Calculated properties

Q: What does WC give for monoclinic fergusonite lutetium niobate?
A: The calculated maximum bandgap in the neighbourhood of the Fermi energy is 3.552 eV and the calculated energy gap between occupied and unoccupied states is 3.552 eV.

Task: estimate the hybrid DFT (HSE06) result for Cd substituting for Al in a sheet of MgAl2Se4 (1 in 8).
Answer: calculated maximum bandgap in the neighbourhood of the Fermi energy 2.041 eV and calculated energy gap between occupied and unoccupied states 0.000 eV

Task: estimate the DFT (LDA) result for a neutral missing oxygen atom (2-fold site) in monoclinic KLaO6Ti2 [C2/m] (cell size N_atoms = 30).
Answer: calculated maximum bandgap in the neighbourhood of the Fermi energy 3.060 eV and calculated energy gap between occupied and unoccupied states 0.306 eV

Task: estimate the DFT (r2SCAN) result for triclinic ClTe2ThTl [P-1].
Answer: calculated maximum bandgap in the neighbourhood of the Fermi energy 1.827 eV and calculated energy gap between occupied and unoccupied states 1.827 eV

Task: estimate the HSE06+SOC result for germanium replacing oxygen in rhombohedral NiO (nickel(II) oxide) [R-3m] (on 1 of 32 sublattice sites) (remark: doubtful).
Answer: calculated maximum bandgap in the neighbourhood of the Fermi energy 1.534 eV and calculated energy gap between occupied and unoccupied states 1.534 eV
Experiment gives undoped NiO (R-3m) a band gap of 4.0 eV (powder, O K-edge x-ray emission and absorption).

Q: What does LAK give for a neutral Pb interstitial in Cs2PbSn2Te4 [C2/m] (27-atom cell)?
A: The calculated maximum bandgap in the neighbourhood of the Fermi energy is 0.691 eV and the calculated energy gap between occupied and unoccupied states is 0.691 eV.

Q: What does vdW-DF2 give for a neutral Al-on-As antisite in Al4PAs2Sb [Amm2] (32-atom cell)?
A: The calculated maximum bandgap in the neighbourhood of the Fermi energy is 0.246 eV and the calculated energy gap between occupied and unoccupied states is 0.000 eV.

Q: What does DD-PBE0 give for chromium replacing boron in chalcopyrite BCuSe2 (on 1 of 10 sublattice sites)?
A: The calculated maximum bandgap in the neighbourhood of the Fermi energy is 1.130 eV, the calculated energy gap between occupied and unoccupied states is 0.362 eV, the net magnetic moment of the simulation cell (spin only) is 3 Bohr magnetons and the maximum local spin moment is 3.040 Bohr magnetons.

Task: estimate the DD-r²SCANH result for a neutral O vacancy (3-fold site) in Na2ScCrO4 [P2/m] (32-atom cell).
Answer: calculated maximum bandgap in the neighbourhood of the Fermi energy 2.288 eV, calculated energy gap between occupied and unoccupied states 2.288 eV, net magnetic moment of the simulation cell (spin only) 12 Bohr magnetons and maximum local spin moment 3.047 Bohr magnetons

Task: estimate the hybrid DFT (HSE06) result for selenium replacing antimony in orthorhombic AgK2Sb [Cmcm] (dopant: Se, 12.5%).
Answer: calculated maximum bandgap in the neighbourhood of the Fermi energy 1.481 eV and calculated energy gap between occupied and unoccupied states 0.000 eV

Task: estimate the DFT (LDA) result for tellurium replacing arsenic (site 5 of 6) in triclinic AlAs6B3Ga2 [P1] (on 1 of 24 sublattice sites).
Answer: calculated maximum bandgap in the neighbourhood of the Fermi energy 0.337 eV and calculated energy gap between occupied and unoccupied states 0.000 eV

Q: What does hybrid DFT (HSE06) give for silver replacing gold in orthorhombic AuS2ScSeSn [Cmcm] (on 1 of 6 sublattice sites) (remark: doubtful: the cells may differ in a second way, such as a distortion that only some of them made, so their differences needn't come from the stated change)?
A: The calculated maximum bandgap in the neighbourhood of the Fermi energy is 1.004 eV and the calculated energy gap between occupied and unoccupied states is 1.004 eV.